Calculated properties

Within HSE06, ordered Ga₀.₅Al₀.₅N (space group P3m1, No. 156) is found to have a calculated lowest direct bandgap of 4.21 eV.
Experiment gives ZnO (P63mc) a band gap of 3.3 eV (298 K). Within HSE06, wurtzite ZnO (space group P6₃mc, No. 186) is found to have a calculated lowest direct bandgap of 2.53 eV.
Within HSE06, ScGeSe₃ (space group R-3, No. 148) is found to have a calculated lowest direct bandgap of 2.06 eV.
Experimentally, ScVO4 (I41/amd) has an optical gap of 3.49 eV (77 K, lowest band of the luminescence excitation spectrum). scheelite ScVO₄ was studied in HSE06, where its calculated lowest direct bandgap equals 3.98 eV.
NaCuTiS₃ (space group Pnma, No. 62) was studied in HSE06, where its calculated lowest direct bandgap equals 0.96 eV.
Measurements on PbZrO3 (Pm-3m) find a density of 7.9826 g/cm³ (cubic perovskite, 520 K, X-ray density from lattice constant). Within HSE06, cubic PbZrO3 (space group Pm-3m) is found to have a calculated lowest direct bandgap of 3.48 eV, a mass density of 8.06 g/cc and a formation energy ΔE_cp relative to the most competing phases of 100 meV atom⁻¹.
PdZrF₆ (space group Fm-3m, No. 225) was studied in HSE06, where its calculated lowest direct bandgap equals 4.53 eV, its mass density equals 3.55 g/cc and its formation energy ΔE_cp relative to the most competing phases equals -18 meV atom⁻¹.
Within HSE06, Na6(SO4)2ClF (space group Fm-3m) is found to have a calculated lowest direct bandgap of 6.72 eV.
Within HSE06, Li4BaBi2 (space group R-3m) is found to have a calculated lowest direct bandgap of 1.21 eV.
zircon-type ScAsO4 (space group I41/amd) was studied in HSE06, where its calculated lowest direct bandgap equals 6.00 eV.
C₆F₈ (space group P2₁/c, No. 14) was studied in r2SCAN+D4, where its calculated lowest direct bandgap equals 3.36 eV.
Cd(NH₂)I (space group Pmma, No. 51) was studied in HSE06, where its calculated lowest direct bandgap equals 3.63 eV.
P₄S₉ (space group P2₁/c, No. 14) was studied in HSE06, where its calculated lowest direct bandgap equals 3.52 eV.
CuMnGaS₃ (space group Cm, No. 8) was studied in HSE06, where its calculated lowest direct bandgap equals 2.06 eV.
Within HSE06, AgCuIn₂S₄ (space group I-42m, No. 121) is found to have a calculated lowest direct bandgap of 1.15 eV, a mass density of 4.77 g/cc and a formation energy ΔE_cp relative to the most competing phases of 9 meV atom⁻¹.
Within HSE06, mullite-type Al₅O₆(BO₃) is found to have a calculated lowest direct bandgap of 6.83 eV.
Within HSE06, AgAlGeTe₄ (space group I-4, No. 82) is found to have a calculated lowest direct bandgap of 1.73 eV and a calculated band gap with SOC of 0.96 eV.
Within HSE06, SnP₂S₆ (space group R3, No. 146) is found to have a calculated lowest direct bandgap of 2.37 eV.
Within HSE06, N₂H₂O₂ (space group C2/c, No. 15) is found to have a calculated lowest direct bandgap of 5.16 eV.
Measurements on ZrSe3 (P21/m) find an optical gap of 1.2 eV (ZrSe3 type, optical absorption). ZrSe₃ (space group P2₁/m, No. 11) was studied in HSE06, where its calculated lowest direct bandgap equals 1.10 eV and its calculated band gap with SOC equals 0.63 eV.
Within r2SCANh, KCu₂TaSe₄ (space group Ama2, No. 40) is found to have a calculated lowest direct bandgap of 2.54 eV, a mass density of 5.22 g/cc and a formation energy ΔE_cp relative to the most competing phases of 0 meV atom⁻¹.
Within r2SCAN+U, CuV₅O₁₂ (space group C2, No. 5) is found to have a calculated lowest direct bandgap of 0.24 eV.
Within HSE06, cubic RuO₄ is found to have a calculated lowest direct bandgap of 3.56 eV.
AgAl3As2Te2 (space group P-4m2) was studied in r²SCAN, where its calculated lowest direct bandgap equals 1.31 eV.